monoclinic GaAl$_{2}$In$_{2}$BAs$_{6}$ in Cm / r²SCAN / average volume per atom: 22.8 A^3/atom
MgLaPdSi2 in F222 / GGA-PBEsol / average volume per atom: 18.8 A^3/atom
orthorhombic Pd$_{6}$In$_{3}$Hf$_{2}$Ga in Cmmm / HSE / density of states N(E) averaged over approximately E$_{F}$ ± 0.4 eV: 0.275 states/eV per atom
tetragonal MgGeN$_{2}$ in I$\bar{4}$2d, pressure: 9 GPa / optB88-vdW / calculated min. direct gap: 3.032 eV [lab value: MgGeN2 (Pna21): band gap 4.28 eV (film, optical transmittance)]